Computed values

AgCuO$_2$ in C2/m, #12 / r2SCAN meta-GGA / incompressibility: 64 GPa; vs expt.: bulk modulus 118.2 GPa (high-pressure X-ray powder diffraction to 36 GPa)
Mn$_6$CoIr$_2$ in C2/m, #12 / r2SCAN meta-GGA / incompressibility: 145 GPa
Pa$_2$ZnC$_2$ in I4/mmm, #139 / r2SCAN meta-GGA / incompressibility: 153 GPa
CuSiO$_3$ in Cmc2$_1$, #36 / r2SCAN+U / incompressibility: 41 GPa
Be$_2$Nb$_2$O$_7$ in P$\bar{1}$, #2 / GGA-PBEsol / incompressibility: 165 GPa
Sc$_2$S$_3$ in Fddd, #70 / r2SCAN meta-GGA / incompressibility: 62 GPa
MgFe$_4$V$_2$O$_{12}$ in Cm, #8 / r2SCAN+U / incompressibility: 116 GPa
Mg4BeSi5F30 in P1 / r2SCAN meta-GGA / incompressibility: 27 GPa
Y$_4$CoPd$_3$Sb$_4$ in P$\bar{4}$3m, #215 / r2SCAN+rVV10 / incompressibility: 97 GPa
V$_5$SiO$_8$ in F$\bar{4}$3m, #216 / r2SCAN+U / incompressibility: 194 GPa
VSi$_2$N$_4$ in P6$_3$/mmc, #194 / r2SCAN meta-GGA / incompressibility: 103 GPa
NiV2Cl6 in C2/m / r2SCAN+U / incompressibility: 18 GPa
Ca$_3$Cu$_8$O$_{11}$ in P2/m, #10 / r2SCAN+U / incompressibility: 114 GPa
B2As in C2/m / r2SCAN+rVV10 / incompressibility: 66 GPa
CaCuO$_2$ in P4/mmm, #123 / r2SCAN+U / incompressibility: 136 GPa; vs expt.: bulk modulus 96 GPa
FeBe$_3$ in Pm$\bar{3}$m, #221, non-spin-polarized / r2SCAN meta-GGA / incompressibility: 172 GPa
Ta$_3$BC$_2$ in Pmmn, #59 / r2SCAN meta-GGA / incompressibility: 320 GPa
Na4CdOF4 in P4/mmm / r2SCAN meta-GGA / incompressibility: 72 GPa
Ba2BeP2 in Ibam / r2SCAN meta-GGA / incompressibility: 42 GPa
half-Heusler MgNiSb / r2SCAN meta-GGA / incompressibility: 93 GPa
ScTa2Os5B2 in P4/mbm / r2SCAN meta-GGA / incompressibility: 295 GPa
KFeO2 in R3 / r2SCAN meta-GGA / incompressibility: 27 GPa
Na2BeO2 in P21/c / r2SCAN meta-GGA / incompressibility: 62 GPa
LiPN$_2$ in I$\bar{4}$2d, #122 / r2SCAN+rVV10 / incompressibility: 148 GPa
Fe$_4$Co$_4$C in I4/mmm, #139 / r2SCAN meta-GGA / incompressibility: 176 GPa
AgZn$_2$(PO$_4$)$_2$ in I4cm, #108 / r2SCAN meta-GGA / incompressibility: 79 GPa
Mg$_{11}$Ti$_4$O$_{16}$ in C2, #5 / r2SCAN+U / incompressibility: 167 GPa
CuNiF$_8$ in Imm2, #44 / r2SCAN meta-GGA / incompressibility: 55 GPa
MnSe$_2$ in Pnnm, #58 / r2SCAN meta-GGA / incompressibility: 53 GPa; vs expt.: MnSe2 (Pa-3): bulk modulus 56.1 GPa (powder, synchrotron X-ray diffraction in a diamond-anvil cell)
Na$_6$Cd$_2$O$_2$(O$_2$)$_3$ in R3m, #160 / r2SCAN meta-GGA / incompressibility: 65 GPa
Mn$_2$Si$_4$O$_{11}$ in P$\bar{1}$, #2 / r2SCAN+U+rVV10 / incompressibility: 67 GPa
HfCo$_2$Be in Fm$\bar{3}$m, #225 / r2SCAN meta-GGA / incompressibility: 139 GPa